Li₄NBr (P4̄3m) was studied in GGA-PBEsol (remark: doubtful), where its harmonic average of the effective mass of holes over crystal directions equals 2.196 m_e. MoSeTe (P-3m1) (+1.2% biaxial strain in the (0001) plane) was studied in rev-vdW-DF2, where its harmonic average of the effective mass of holes over crystal directions equals 1.065 m_e, its E_strained − E_unstrained equals 3.362 meV atom⁻¹ and its mean biaxial stress (tension positive) equals 2.034 GPa. Experimentally, WS2 (single layer, P63/mmc) has a hole mass of 0.39 m_e (monolayer, film, 300 K, parabolic fit of ARPES bands). hexagonal tungsten(IV) sulfide was studied in LDA, where its harmonic average of the effective mass of holes over crystal directions equals 0.683 m_e. TiSiC₂ (P6₃mc) was studied in r²SCAN, where its harmonic average of the effective mass of holes over crystal directions equals 0.798 m_e. Within GGA-PBE, a 2D sheet of tungsten(IV) telluride is found to have a harmonic average of the effective mass of holes over crystal directions of 0.409 m_e. Within GGA-PBE, La₄Hf₃O₁₂ (R3̄) is found to have a harmonic average of the effective mass of holes over crystal directions of 1.114 m_e. Within GGA-PBE, sodium bismuth disulfide (R3̄m) (under biaxial strain of +0.8% in the (0001) plane) (remark: doubtful) is found to have a harmonic average of the effective mass of holes over crystal directions of 0.839 m_e. Within GGA-PBEsol, Na₃F₂Cl (C2/c) (remark: doubtful) is found to have a harmonic average of the effective mass of holes over crystal directions of 2.595 m_e. Experimentally, CuAlS2 (I-42d) has a hole mass of 1.1 m_e (single crystal, heavy holes, topmost valence band V1, from exciton translation mass 1.0-1.3, exciton reflectivity analysis). chalcopyrite CuAlS2 (I-42d) was studied in GGA-PBEsol, where its harmonic average of the effective mass of holes over crystal directions equals 0.636 m_e. Within r2SCAN+rVV10, YSc4GaN6 (Cmmm) is found to have a harmonic average of the effective mass of holes over crystal directions of 0.364 m_e. tetragonal zirconium(IV) oxide (uniaxially strained by -0.5% along [001]) was studied in PW91 (remark: doubtful), where its harmonic average of the effective mass of holes over crystal directions equals 1.488 m_e. Within GGA-PBEsol, Pb2HfSnO6 (Pmm2) (remark: doubtful) is found to have a harmonic average of the effective mass of holes over crystal directions of 0.680 m_e.